Calculated properties

PET-OMat-S (machine-learned potential) run on dreyerite (VBiO4) finished: average lattice thermal conductivity at 300 K = 1.897 W m⁻¹ K⁻¹, κ_lat ⊥ c at 300 K = 1.474 W m⁻¹ K⁻¹, κL along the c axis at 300 K = 2.741 W m⁻¹ K⁻¹, orientation-averaged phonon thermal conductivity at 300 K for isotopically pure material = 1.898 W m⁻¹ K⁻¹ [measured: VBiO4 (C2/c): thermal conductivity = 1.74 W/(m K) (polycrystal, 96% dense, 295 K, laser flash diffusivity with DSC heat capacity)]
PET-MAD-S 1.6 (machine-learned potential) run on ordered Cd0.25Zn0.75Se in #160 finished: average lattice thermal conductivity at 300 K = 7.186 W m⁻¹ K⁻¹, κ_lat ⊥ c at 300 K = 8.408 W m⁻¹ K⁻¹, κL along the c axis at 300 K = 4.742 W m⁻¹ K⁻¹, orientation-averaged phonon thermal conductivity at 300 K for isotopically pure material = 7.467 W m⁻¹ K⁻¹
PET-MAD-S 1.6 (machine-learned potential) run on ordered Ga0.5Al0.5P in #115, pressurized to 1.5 GPa finished: average lattice thermal conductivity at 300 K = 51.94 W m⁻¹ K⁻¹, κ_lat ⊥ c at 300 K = 56.89 W m⁻¹ K⁻¹, κL along the c axis at 300 K = 42.02 W m⁻¹ K⁻¹, orientation-averaged phonon thermal conductivity at 300 K for isotopically pure material = 53.46 W m⁻¹ K⁻¹
PET-OMat-S (machine-learned potential) run on ordered RuGe0.25Si0.75 in #146, pressurized to 8 GPa finished: average lattice thermal conductivity at 300 K = 7.193 W m⁻¹ K⁻¹, κ_lat ⊥ c at 300 K = 7.000 W m⁻¹ K⁻¹, κL along the c axis at 300 K = 7.579 W m⁻¹ K⁻¹, orientation-averaged phonon thermal conductivity at 300 K for isotopically pure material = 7.320 W m⁻¹ K⁻¹
PET-MAD-S 1.6 (machine-learned potential) run on antifluorite Rb2Te finished: average lattice thermal conductivity at 300 K = 1.948 W m⁻¹ K⁻¹, orientation-averaged phonon thermal conductivity at 300 K for isotopically pure material = 1.961 W m⁻¹ K⁻¹
PET-MAD-S 1.6 (machine-learned potential) run on AlSb finished: average lattice thermal conductivity at 300 K = 47.67 W m⁻¹ K⁻¹, orientation-averaged phonon thermal conductivity at 300 K for isotopically pure material = 49.02 W m⁻¹ K⁻¹ [measured: thermal conductivity = 56 W/(m K) (300 K)]
DFT-r2SCAN run on BiNaK2 in #216 finished: average lattice thermal conductivity at 300 K = 0.534 W m⁻¹ K⁻¹, orientation-averaged phonon thermal conductivity at 300 K for isotopically pure material = 0.535 W m⁻¹ K⁻¹
PET-OMAD-S (machine-learned potential) run on Al2PSb in R3m finished: average lattice thermal conductivity at 300 K = 27.92 W m⁻¹ K⁻¹, κ_lat ⊥ c at 300 K = 30.16 W m⁻¹ K⁻¹, κL along the c axis at 300 K = 23.45 W m⁻¹ K⁻¹, orientation-averaged phonon thermal conductivity at 300 K for isotopically pure material = 28.35 W m⁻¹ K⁻¹